Computed values

PET-MAD-S 1.6+D3(BJ) (machine-learned potential) run on ordered Mg0.4Cd0.2Zn0.4S in I-4m2, (001) biaxial strain, ε = -1.5% finished: average volume per atom = 21.3 Å³ per atom
DFT (PBEsol) run on In3AlNAs3 in Cm finished: average volume per atom = 23.0 Å³ per atom
DFT (r2SCAN) run on NbRu in Cmmm finished: average volume per atom = 15.8 Å³ per atom [observed: NbRu (P4/mmm): volume 15.21 Å³/atom (diffraction)]
DFT (r2SCAN) run on LiInSe2 in R-3m finished: average volume per atom = 21.6 Å³ per atom
SCAN+rVV10 run on RuPd5 in P-62m finished: average volume per atom = 14.5 Å³ per atom
MACE-MPA-0 (machine-learned potential) run on YNi3ZnAl in P2/m finished: average volume per atom = 14.9 Å³ per atom
MACE-MPA-0 (machine-learned potential) run on Pt3AuAl8 in Pm-3m finished: average volume per atom = 17.7 Å³ per atom
PET-OMat-S (machine-learned potential) run on ordered Mg0.5Hg0.5S0.75Se0.25 in R3m finished: average volume per atom = 25.8 Å³ per atom